Simulation summary

- ordered GeS$_{0.5}$Se$_{0.5}$, neutral V$_{\mathrm{Se}}$ defect in a sheet, 32 atoms/cell: DFT (PBEsol) computed widest gap near the Fermi level 0.814 eV, computed gap between filled and empty levels 0.814 eV
- VRuO$_{4}$ (space group P2$_{1}$/c, monoclinic): DFT-LDA volume 8.9 Å³/atom
- ZrNbB$_{4}$ (space group Immm, orthorhombic): DFT (PBEsol) volume 9.5 Å³/atom
- BaClBr (space group P4/nmm, tetragonal), (100) surface, slab thickness = 7.4 Å: PBE0@PBE ionization potential 8.39 eV
- NaLiTa$_{2}$O$_{6}$ (space group R3, rhombohedral): DFT (PBEsol) bulk modulus 85 GPa
- GaBSb$_{2}$ (space group P3m1, trigonal): DFT (PBEsol) formation energy 0.31 eV/atom
- InAl$_{2}$PAs$_{2}$ (space group Imm2, orthorhombic), (100) surface, slab thickness = 4.1 Å: DFT (PBE) surface energy 0.53 J/m2
- 2H-SiC (space group P63mc), neutral H interstitial, 48-atom cell: DFT (PBE) largest shift of a host atom 0.039 Å
- ordered Ge$_{0.5}$Si$_{2.5}$N$_{4}$ (space group Pm, monoclinic), O$_{\mathrm{N}}$ defect (site 8 of 8), 1 of 16 replaced: DFT (PBE) lattice constant a 7.804 Å, lattice constant b 2.952 Å, lattice constant c 7.801 Å, mean distance from the doped site to its 3 nearest neighbours 1.868 Å, change in volume per atom 1.952 %
- ordered Sn$_{0.5}$Ge$_{0.5}$S$_{2}$ (space group I4$_{1}$/a, tetragonal), two-dimensional (2D) nanosheet, 2 monolayers: DFT-LDA computed smallest direct gap 1.261 eV
- RuIr (space group P4/mmm, tetragonal), (110) surface, slab thickness = 7.7 Å: DFT (PBE) mean distance to the nearest neighbour 2.605 Å, distance between the film's outermost nuclei 5.595 Å, shortest distance between two atoms 2.597 Å
- copper (Cu) (space group Fm$\bar{3}$m, cubic), Hf$_{\mathrm{Cu}}$ defect, 1 of 27 replaced: vdW-DF (remark: doubtful: it includes the strain energy of another functional's geometry) substitution energy 0.28 eV
- β-diniobium nitride, (11$\bar{2}$0) surface, slab thickness = 10.5 Å: PET-MAD-S 1.6 (machine-learned potential) surface energy 2.98 J/m2
- In2GaSb2As (space group Cm), (010) surface, 6.7 Å film: DFT (PBEsol) computed smallest direct gap 0.749 eV
- NaCl-type tin selenide, (001) surface, slab thickness = 9.0 Å: DFT (PBEsol) ionization potential 4.12 eV [experimental value: SnSe (orthorhombic (GeS-type, Pnma)): ionisation energy 4.92 eV ((100) face, XPS secondary cut-off)]
- YInN2 (space group P4/mmm): DFT (PBE) density of states within about 0.2 eV of the Fermi level 0.020 states/eV per atom